Simulation summary

formula	space group	case	functional	remark	result	experimental value
hafnium titanate	Pmma	substitutional palladium impurity at the titanium site, substitution level 1/4	MACE-MPA-0 (machine-learned potential)	-	substitution energy 8.97 eV	-
GeCrTe3	-	neutral tellurium vacancy in a sheet, periodic cell with 30 atoms	PBEsol	-	calculated occupied-unoccupied gap 0.081 eV	-
ZrSeTe	P3m1	nanosheet, 2 monolayers	PBE+D3(BJ)	-	mean nearest-neighbor separation 2.752 angstrom; geometric thickness (center to center of the outermost atoms) 9.781 angstrom; average spacing between neighboring layers 6.363 angstrom	-
1T-titanium diselenide	P-3m1	-	r2SCAN+D3(BJ)	-	density of states within about 0.2 eV of the Fermi energy 0.226 states/eV per atom; Fermi velocity averaged over the Fermi surface 3.226 10⁵ m/s	-
bcc tantalum(110)	-	11.6 Å thick	LDA	doubtful: it includes the strain energy of another functional's geometry	γ_surf 2.67 J/m^2	Ta (Im-3m): mean surface energy = 2.5 J/m² (at the melting point)
wurtzite zinc selenide(10-10)	P6_3mc	3.4 Å thick	HSE06@PBE	-	E_vac − E_VBM 6.39 eV	ZnSe (F-43m): ionisation energy = 6.7 eV (approximate)
Li4GeSiS6(010)	Cm	5.9 Å thick	PBE+D3	doubtful: it includes the strain energy of another functional's geometry	γ_surf 0.42 J/m^2	-
MnZnSe2(10-10)	P-3m1	9.8 Å thick	PBEsol	-	γ_surf 0.50 J/m^2	-
zinc silicon nitride(11-20)	R-3m	5.6 Å thick	PBEsol	-	E_vac − E_VBM 5.36 eV	-
aluminum tantalate(001)	P2/c	9.8 Å thick	r2SCAN	-	E_vac − E_VBM 7.06 eV	-
CdSnTe3	R3m	-	PBE	-	density of states within about 0.2 eV of the Fermi energy 0.552 states/eV per atom	-
CdZnTe2(11-20)	P3m1	11.0 Å thick	PBE0@PBE	-	calculated minimum vertical band gap 2.993 eV	-
InGaS2	P63mc	-	SevenNet-0+D3(BJ) (machine-learned potential)	without LO-TO splitting	top zone-centre optical mode 318 1/cm	-
WGeSi	P4/nmm	neutral oxygen interstitial defect, 24-atom simulation cell, with respect to the elemental phases	LDA	doubtful: it includes the strain energy of another functional's geometry	energy of formation 3.69 eV	-
WReO6	P4/mmm	substitutional fluorine impurity at the oxygen site (next to 2 Re), substitution level 1/24	PBE	-	density of states within about 0.4 eV of the Fermi energy 0.210 states/eV per atom	-
orthorhombic BaCl2	Pnma	(010) surface, 7.0 Å film	r2SCAN	-	conduction band minimum below the vacuum level 1.44 eV	-
Ge3SiO8	C2/m	-	HSE06	-	calculated maximum gap around the Fermi energy 4.443 eV; calculated occupied-unoccupied gap 4.443 eV	-
BaScO2I	C2/c	Se substituting for I, 1 in 6	PBEsol	doubtful	largest atomic spin magnetic moment 0.649 μ_B	-
tin disulfide	-	neutral tin antisite on the sulfur site in a sheet, periodic cell with 36 atoms	HSE06	doubtful	E_vac − E_VBM 6.01 eV	-
CoNiGeSi(010)	Pmc2_1	11.8 Å thick	PBE	-	mean nearest-neighbor separation 2.289 angstrom; geometric slab thickness excluding atomic radii 10.47 angstrom; minimum interatomic distance 2.238 angstrom	-
GeSi3O8	C2	substitutional antimony impurity at the silicon site (site 2 of 2), substitution level 1/6	HSE06@PBE	-	calculated maximum gap around the Fermi energy 2.784 eV; calculated occupied-unoccupied gap 1.826 eV; net spin magnetic moment per cell 1 μ_B; largest atomic spin magnetic moment 0.190 μ_B	-
Au	Fm-3m	(111) surface, 7.1 Å film	WC	-	density of states within about 0.2 eV of the Fermi energy 0.323 states/eV per atom	-
ScInN2(110)	P4/mmm	9.1 Å thick	LDA	-	E_vac − E_VBM 4.16 eV	-
NiO8ICl	R3	sheet, 1 layer	LDA	doubtful	conduction band minimum below the vacuum level 6.85 eV	-
B2NP	R3m	neutral phosphorus vacancy, 52-atom simulation cell, with respect to the elemental phases	PBEsol	-	energy of formation 2.02 eV	-
ZrTiSi2(010)	Pmn2_1	20.3 Å thick	PBEsol	-	work function Φ 2.66 eV	-
B-type Sc2O3	C2/m	N substituting for O (site 2 of 5), 1 in 18	r2SCAN	doubtful: it includes the strain energy of another functional's geometry	substitution energy 5.51 eV	-
InAlAsSb	R3m	neutral As vacancy, 28-atom cell	revTPSS	-	density of states within about 0.4 eV of the Fermi energy 0.387 states/eV per atom	-
L10 NiFe	P4/mmm	-	PBEsol	-	cell volume per atom 10.8 Å³ per atom	volume = 11.49 Å³/atom (diffraction)
α-alumina	-	-	LDA	-	calculated energy band gap 5.96 eV	band gap = 8.7 eV (α, single crystal)
PtNiAl2	P4/mmm	-	PBEsol	-	cell volume per atom 13.0 Å³ per atom	-
TaNbAsP(11-20)	P3m1	5.1 Å thick	PBE	-	density of states within about 0.2 eV of the Fermi energy 0.595 states/eV per atom	-